1. ordered Sn₀.₅Si₀.₅O₂ (Cmmm): rigid-ion Morse (force field) volume per atom 10.1 Å^3/atom
2. ScAu₂ (I4/mmm): DFT (PBEsol) volume per atom 17.8 Å^3/atom
3. Li₂AgAl (F4̄3m): PET-OMAD-S (machine-learned potential) bulk modulus 53 GPa
4. ZrTe₂, atomically thin sheet: r2SCAN meta-GGA average DOS within approximately ±0.2 eV of the Fermi level 0.168 states/eV per atom
5. cobalt blue (CoAl₂O₄): DFT (PBEsol) (remark: not the ground state) magnetic moment 0.43 Bohr magnetons per atom
6. HfSnS₂Se₂, atomically thin sheet, uniaxially strained in-plane by +1.5%, normal to a shortest lattice vector: PBE+SOC (remark: doubtful) work function Φ 5.80 eV
7. NiO (Fm3̄m), ε_biax = +1.6% in the (110) plane, all other strains zero: rigid-ion Morse (force field) (remark: not the ground state) energy relative to the unstrained structure 6.472 meV per atom, average in-plane normal stress (+ tensile, − compressive) 6.765 GPa
8. Ge2ZrHfO6 (P4/mmm): SevenNet-0 (machine-learned potential) (remark: without LO-TO splitting) highest-frequency Γ mode without LO–TO splitting 803 cm^-1
9. CoZn (P6̄m2), biaxial ε∥ = +0.75%, (0001) plane: CHGNet 0.3.0 (machine-learned potential) lowest zone-center optical phonon frequency (negative if imaginary) 120.6 cm^-1
10. TiTaAl₆ (C2/m), biaxial ε∥ = +1%, (001) plane: PET-OMat-S (machine-learned potential) volume per atom 16.1 Å^3/atom
11. quartz-type GaPO₄, -1.5% strain along [112̄0], no Poisson relaxation: DFT (PBE) energy relative to the unstrained structure 0.897 meV per atom, σ_uniaxial (tensile > 0) -0.961 GPa
12. perovskite KMgF₃, biaxial ε∥ = +3%, (001) plane: DFT (PBEsol) (remark: without LO-TO splitting) highest-frequency Γ mode without LO–TO splitting 516 cm^-1 [measured: KMgF3 (Pm-3m): highest zone-centre phonon = 457 cm⁻¹ (at room temperature, by far-infrared reflectivity, on a single crystal)]
13. RuZrCrN₃ (I4mm), using the HfZrCrN₃ cell parameters: DFT (PBE) mean distance to the closest neighbouring atom 2.139 Å, average distance from the Ru site to its 6 nearest neighbors 2.251 Å
14. Pd3ZnO4 (Pm-3n): DFT (PBE) (remark: without LO-TO splitting) highest-frequency Γ mode without LO–TO splitting 583 cm^-1
15. MoNi (P4/mmm): DFT (PBE) θD^el 423.3 K
16. MgZnGe₂O₆ (R3): HSE06@PBE theoretical energy gap 4.81 eV
17. MnAu (Pm-3m): CHGNet 0.3.0 (machine-learned potential) (remark: not the ground state) GH 15.16 GPa, Young's modulus E in the Hill approximation 43.30 GPa, C11 107.6 GPa, C12 96.70 GPa, C44 29.23 GPa, ν_VRH 0.428
18. Y₂GeSiO₇ (Cm), under uniaxial strain of -1% in the [001] direction: DFT (PBE) theoretical direct gap Eg,dir 4.560 eV
19. zinc-blende GaP (F-43m): DFT-LDA ⟨ε∞⟩ 10.91, orientationally averaged refractive index in the long-wavelength limit 3.303, birefringence n∥ − n⊥ relative to the optic axis 0.000 [measured: electronic permittivity = 9.1 (300 K), refractive index = 2.964 (at 10000 nm)]
20. Zn₄Ta₂O₉ (P3̄c1), biaxial ε∥ = -1%, (0001) plane: DFT-LDA me* 0.55 mₑ
21. Sb2V2P3Cl3 (Pmm2), at 2 GPa: AM05 average DOS within approximately ±0.2 eV of the Fermi level 0.763 states/eV per atom, spin polarisation near the Fermi level 24.73 %, highest spin magnetic moment among all atomic sites 1.646 μB
22. cubic Y2O3 (Ia-3): r2SCAN meta-GGA (remark: doubtful) directional harmonic mean hole mass ⟨1/mh*⟩⁻¹ 4.425 mₑ
23. WTeMoO₉ (P3m1): DFT (PBE) theoretical direct gap Eg,dir 1.587 eV
24. ZrGeSi₂O₈ (C2): DFT (PBEsol) me* 0.68 mₑ
25. YInGeSiO₇ (P1): DFT (PBEsol) theoretical energy gap 3.03 eV
26. ordered Mg₀.₂₅Zn₀.₇₅O (P3m1), +2% strain along [0001], no Poisson relaxation: DFT (PBEsol) (remark: doubtful: the differences between the cells may be largely numerical noise or rounding) directional harmonic mean hole mass ⟨1/mh*⟩⁻¹ 0.605 mₑ
27. PbSnO₃ (P4mm): r2SCAN meta-GGA (remark: doubtful) cell length c 4.124 Å
28. WV₂ReS₈ (P6̄m2): PBE+D3(BJ) magnetic moment 0.12 Bohr magnetons per atom
29. CsCl-type TlCl: DFT (PBEsol) directional harmonic mean hole mass ⟨1/mh*⟩⁻¹ 0.354 mₑ [measured: hole mass = 0.98 m_e (CsCl structure, along perpendicular, polaron mass, X point)]
30. GaAlO₃ (I4/mcm): DFT (PBE) enthalpy of formation -1.97 eV/atom
31. AgInPBr (P2/m), at 3 GPa: r2SCAN meta-GGA average DOS within approximately ±0.4 eV of the Fermi level 0.228 states/eV per atom
32. 27R-SiC, biaxial ε∥ = +0.5%, (0001) plane: PET-OMat-S (machine-learned potential) volume per atom 10.6 Å^3/atom [measured: unstrained SiC (27-layer polytype, R3m): volume = 10.34 Å³/atom (diffraction)]